When monoclinic Sn3Si5 [C2/c] (-2.4% strain applied along the [100] axis) is calculated with DFT-LDA, the volume is 23.7 Å³/atom.
We ran r2SCAN meta-GGA on orthorhombic Ti2CN [Pmmn] and found that its volume is 9.8 Å³/atom.
We ran r2SCAN meta-GGA on orthorhombic Mg2CdZn2Te5 [Imm2] and found that its volume is 31.9 Å³/atom.
As measured, BN (F-43m) has a volume of 5.91 Å³/atom (diffraction). We ran PET-OMAD-S (machine-learned potential) on w-BN [P63mc] and found that its volume is 5.9 Å³/atom.
We ran AM05 on tetragonal B3Al2Sb5 [I-4m2] and found that its volume is 22.3 Å³/atom.
We ran r2SCAN meta-GGA on Mn3AlC [Pm-3m] (at 10 GPa) (remark: doubtful) and found that its volume is 11.5 Å³/atom.
Experiment gives unstrained Y (P63/mmc) a volume of 33.18 Å³/atom (diffraction). We ran PET-OMat-S (machine-learned potential) on hcp yttrium (-1.5% strain applied along the [11-20] axis) and found that its volume is 32.6 Å³/atom.
When trigonal Ti3Mo3Al2C4 [P-3m1] is calculated with DFT (PBEsol), the volume is 12.3 Å³/atom.
Experiment gives unstrained Cu2S (P43212) a volume of 15.02 Å³/atom (diffraction). We ran PET-OMat-S (machine-learned potential) on tetragonal cuprous sulfide (-1% strain applied along the [110] axis) and found that its volume is 14.7 Å³/atom.
We ran r2SCAN meta-GGA on ThCr2Si2-type LaPd2As2 and found that its volume is 19.6 Å³/atom.
We ran DFT (PBEsol) on hexagonal Hf4AlN3 [P6_3/mmc] and found that its volume is 13.3 Å³/atom.
When rhombohedral In4NAs3 [R3m] is calculated with MACE-MPA-0 (machine-learned potential), the volume is 26.0 Å³/atom.
When CdMg4O5 [I-4m2] (-0.8% biaxial strain in the (001) plane) is calculated with PET-OMat-S (machine-learned potential), the volume is 13.1 Å³/atom.
In the lab, unstrained CoB (Pnma) shows a volume of 7.86 Å³/atom (diffraction). We ran PET-OMat-S (machine-learned potential) on orthorhombic cobalt monoboride [Pnma] (+1.2% strain applied along the [010] axis) and found that its volume is 7.8 Å³/atom.
When orthorhombic AuBiH4 [Cmmm] (pressure: 4.5 GPa) is calculated with PBE+D3(BJ), the volume is 11.5 Å³/atom.
When rhombohedral Fe3GaO6 [R3] is calculated with MACE-MPA-0 (machine-learned potential), the volume is 10.6 Å³/atom.
We ran vdW-DF-cx on orthorhombic WMn [Cmmm] and found that its volume is 13.4 Å³/atom.
Experiment gives unstrained LiRuIn2 (Fm-3m) a volume of 16.69 Å³/atom (diffraction). When cubic LiRuIn2 [Fm-3m] (biaxially strained by +4.5% in the (110) plane) is calculated with DFT (PBEsol), the volume is 17.5 Å³/atom.
Experimentally, CaO (Fm-3m) at ambient pressure has a volume of 13.92 Å³/atom (298 K, diffraction). When quicklime (pressure: 9 GPa) is calculated with TPSS, the volume is 13.1 Å³/atom.
When tetragonal TiNbCo6 [P4/mmm] (biaxially strained by +0.75% in the (001) plane) is calculated with r2SCAN meta-GGA, the volume is 11.5 Å³/atom.
As measured, unstrained MnTe (P63/mmc) has a volume of 24.89 Å³/atom (diffraction). When hexagonal manganese(II) telluride [P6_3/mmc] (biaxially strained by +1.5% in the (11-20) plane) is calculated with MACE-MPA-0 (machine-learned potential), the volume is 24.3 Å³/atom.
When trigonal Cd3ZnS4 [P3m1] is calculated with PW91, the volume is 24.4 Å³/atom.
When monoclinic Si11C [Cm] is calculated with GFN1-xTB (tight binding), the volume is 19.9 Å³/atom.
We ran PET-OMat-S (machine-learned potential) on rhombohedral ScTe2Sb3Se [R3m] (biaxially strained by -1% in the (10-10) plane) and found that its volume is 29.0 Å³/atom.
We ran r2SCAN meta-GGA on orthorhombic HfAg5Sn2 [Pmm2] (biaxially strained by +1% in the (100) plane) and found that its volume is 19.7 Å³/atom.
We ran DFT (PBEsol) on BaCdSb2 [I4/mmm] (-1.5% biaxial strain in the (001) plane) and found that its volume is 30.2 Å³/atom.
When hexagonal ZrMoS4 [P-6m2] is calculated with r²SCAN+rVV10, the volume is 20.2 Å³/atom.
When orthorhombic NbTaO4 [Cmmm] (pressure: 2 GPa) is calculated with SevenNet-0 (machine-learned potential), the volume is 12.0 Å³/atom.
In experiments on AgInO2 (R-3m), the volume is 14.63 Å³/atom (diffraction). When delafossite silver indium oxide [R-3m] is calculated with DFT (PBEsol), the volume is 14.7 Å³/atom.
When tetragonal Co2Pd3Si10 [I4/mmm] (biaxially strained by +0.8% in the (001) plane) is calculated with MACE-MPA-0 (machine-learned potential), the volume is 15.0 Å³/atom.
When monoclinic Zr2TiN3 [C2/m] (C2/m configuration, 50% heteroatomic pairs) is calculated with PET-OMat-S (machine-learned potential), the volume is 11.4 Å³/atom.
We ran GFN1-xTB (tight binding) on monoclinic Al4SbPAs2 [Pm] and found that its volume is 22.4 Å³/atom.